Computed values

Compound & Symmetry & System & Functional & Remark & Result & experimental value \\
\hline
Al$_{2}$O$_{3}$ & #160 & +3% biaxial strain in the (0001) plane & DFT-PBEsol & without LO-TO splitting & highest zone-center phonon 730 cm-1 & unstrained Al2O3 (corundum, R-3c): highest zone-centre phonon 751 cm⁻¹ (ceramic, Raman backscattering) \\
MgGa4As4Se & R3m & on the lattice of MgAl4As4Se & evGW0@r2SCAN & - & calculated band gap 1.48 eV & - \\
Cd2OTe & I-42d & +3% biaxial strain in the (001) plane, other dimensions held & DFT-HSE06 & - & energy relative to the unstrained cell 16.98 meV/atom; mean in-plane stress, positive in tension 3.574 GPa & - \\
CsAuCaTe$_{2}$ & #67 & - & optB88-vdW & - & volume 39.3 Å³/atom & - \\
BaSrPdGa & R3m & - & DFT-r2SCAN & - & lattice constant a 4.468 Å; lattice constant c 25.47 Å; density 4.537 g/cm³; mean distance to the nearest neighbour 2.958 Å; shortest distance from Ga to its first shell of neighbours 2.580 Å; longest distance from Ga to its first shell of neighbours 2.580 Å & - \\
In$_{3}$Ga$_{2}$Al$_{2}$P$_{7}$ & #119 & on the lattice of In3Ga2Al2As7 & DFT-HSE06 & - & lowest optical phonon at the zone centre (negative if imaginary) 50.67 cm⁻¹ & - \\
BiAsO$_{4}$ & #60 & - & DFT-PBEsol & - & static dielectric constant 38.4 & - \\
HfMnPdRh & #216 & - & OFR2 & - & calculated band gap 0.00 eV & - \\
tetragonal scheelite BiVO$_{4}$ & #88 & +1.5% biaxial strain in the (110) plane & DFT-r2SCAN & - & lattice constant c 11.80 Å; density 6.934 g/cm³; mean distance to the nearest neighbour 1.833 Å; shortest distance from V to its first shell of neighbours 1.709 Å; longest distance from V to its first shell of neighbours 1.742 Å; strain normal to the (110) plane -1.179 % & unstrained BiVO4 (pucherite, Pbcn): density 6.63 g/cm³ (calculated from unit cell, X-ray); unstrained BiVO4 (tetragonal scheelite type, I41/a): a = 5.147, c = 11.722 Å \\
ordered Mg$_{0.75}$Zn$_{0.25}$Se & #166 & - & BEEF-vdW & - & calculated band gap 0.89 eV & - \\
AgZn$_{2}$AlS$_{3}$O & #8 & - & DFT-r2SCAN & - & mean electronic relative permittivity 5.301; long-wavelength refractive index (mean over directions) 2.303 & - \\
GaGeSi$_{6}$ & #146 & - & DFT-HSE06 & doubtful: it includes the strain energy of another functional's geometry & formation energy 0.21 eV/atom & - \\
Ta2W4Mo & R-3m & - & rVV10 & - & density of states within about 0.2 eV of the Fermi level 0.400 states/eV per atom & - \\
tungstenite (WS$_{2}$) & #194 & +1.5% uniaxial strain along [11-20] & r2SCAN+D3(BJ) & - & lattice constant c 12.37 Å; density 7.569 g/cm³; mean distance to the nearest neighbour 2.401 Å; shortest distance from S to its first shell of neighbours 2.401 Å; longest distance from S to its first shell of neighbours 2.413 Å; mean transverse strain -0.279 % & unstrained WS2 (tungstenite, P63/mmc): a = 3.154, c = 12.362 Å; unstrained WS2 (tungstenite, hexagonal, P63/mmc): density 7.5 g/cm³ (283 K) \\
B5N3PAs & Imm2 & +4.5% biaxial strain in the (100) plane, other dimensions held & GFN1-xTB (tight binding) & - & energy relative to the unstrained cell 64.15 meV/atom; mean in-plane stress, positive in tension 24.41 GPa & - \\
1T-PtS2 & P-3m1 & +1.12% shear strain between [1-100] and [0001] & vdW-DF3-opt2 & doubtful: it relaxed to a cell whose proportions differ from the given one's by over 8% & energy relative to the unstrained cell 0.277 meV/atom; shear stress 0.446 GPa & - \\
La$_{2}$IrAg & #11 & - & vdW-DF-C09 & - & volume 25.2 Å³/atom & - \\
Cu$_{3}$Ni & #221 & - & DFT-r2SCAN & - & elastic constant C44 92.76 GPa; Poisson's ratio (Hill average) 0.354; longitudinal speed of sound in a polycrystal 5.232 km/s; transverse speed of sound in a polycrystal 2.484 km/s; elastic Debye temperature 372.3 K & - \\
HfCuGeSi & #129 & - & DFT-r2SCAN & - & resistivity from phonons at 300 K (in the basal plane) 16.36 μΩ cm; resistivity from phonons at 300 K (along c) 31.02 μΩ cm; electron-phonon coupling constant λ 0.431; electrons' mean free path at 300 K 7.582 nm & - \\
Zn$_{4}$AsPN$_{6}$ & #8 & +1% biaxial strain in the (010) plane & DFT-HSE06 & - & calculated band gap 3.36 eV & - \\
In$_{4}$BiSb$_{2}$Se & #121 & +2% biaxial strain in the (100) plane, other dimensions held & DFT-r2SCAN & - & lowest optical phonon at the zone centre (negative if imaginary) 37.35 cm⁻¹ & - \\
ordered In$_{0.75}$Ga$_{0.25}$P & #25 & on the lattice of In3GaAs4 & r2SCAN+D4 & - & calculated band gap 0.62 eV & In0.75Ga0.25P (P63mc): band gap 1.6 eV (nanostructure, 10 K, photoluminescence assigned to band-to-band emission) \\
zinc-blende CdSe & F-43m & +2% biaxial strain in the (110) plane & DFT (LDA) & - & volume 27.5 Å³/atom & unstrained CdSe (P63mc): volume 28.05 Å³/atom (diffraction) \\
Cu3VS3Se & R3m & -0.75% uniaxial strain along [11-20] & DFT-PBEsol & - & energy relative to the unstrained cell 0.208 meV/atom; uniaxial stress, positive in tension -0.459 GPa & - \\
CoNiP & P-62m & on the lattice of RhNiP & DFT-HSE06 & - & density of states within about 0.2 eV of the Fermi level 0.210 states/eV per atom; spin polarisation near the Fermi level 68.22 %; largest spin moment on one atom 1.778 μB & - \\
MgTi$_{2}$Sn & #123 & - & revTPSS & - & calculated band gap 0.00 eV & - \\
CuC$_{2}$P$_{3}$ & #63 & - & HSE06+D3(BJ) & doubtful: it relaxed to a cell whose proportions differ from the given one's by over 8% & formation energy 0.95 eV/atom & - \\
CdInGaSe$_{2}$Te$_{2}$ & #5 & - & DFT-PBEsol & - & calculated band gap 0.89 eV & - \\
Sn2PbSi5 & Cmm2 & - & PET-OMAD-S (machine-learned potential) & without LO-TO splitting & highest zone-center phonon 425 cm-1 & - \\
ordered Sc$_{0.4}$In$_{0.2}$Al$_{0.4}$N & #12 & - & DFT-PBEsol & without LO-TO splitting & highest zone-center phonon 698 cm-1 & - \\
La$_{6}$BiO$_{12}$ & #148 & - & DFT-PBEsol & - & density of states within about 0.4 eV of the Fermi level 0.848 states/eV per atom & - \\
HfZrTiS6 & P3m1 & - & r2SCAN+D3(BJ) & - & formation energy -1.76 eV/atom & - \\